Simulation summary

formula & symmetry & case & theory & computed E$_g$ [eV] & expt. \\
\hline
ScSnGeSbSe5 & P3m1 & - & LDA & 0.49 & - \\
MgCdCu4Si2Se8 & Pm & - & PBE & 0.66 & - \\
CuIn$_3$ & C2/m, no. 12 & - & PBEsol & 0.00 & - \\
Sr$_2$PbTiO$_6$ & I4/m, no. 87 & - & mBJ & 2.61 & - \\
BAl2PAs2 & Imm2 & - & PBE+D3(BJ) & 0.51 & - \\
alpha-NaOH & Cmcm, no. 63 & +1.8% shear deformation between [100] and [010] & PBE & 2.85 & - \\
YSc2AlN4 & I4/mmm & at 6 GPa & HSE06 & 1.33 & - \\
HfZrO$_4$ & P$\bar{4}$m2, no. 115 & (100)-plane biaxial strain: +1.2% & HSE06@PBE & 6.27 & - \\
HfZrNbSe$_6$ & - & sheet, under an in-plane biaxial strain of -0.75% & PBE & 0.00 & - \\
CdSnTe$_2$ & P4mm, no. 99 & - & rev-vdW-DF2 & 0.00 & - \\
CsPbBr$_2$Cl & P4/mmm, no. 123 & (110)-plane biaxial strain: +2% & AM05 & 1.61 & unstrained CsPbBr2Cl (alloy, Pnma): band gap 2.59 eV \\
Cu3NbSe2S2 & Cmm2 & -1% biaxial strain in the (001) plane & HSE06 & 2.36 & - \\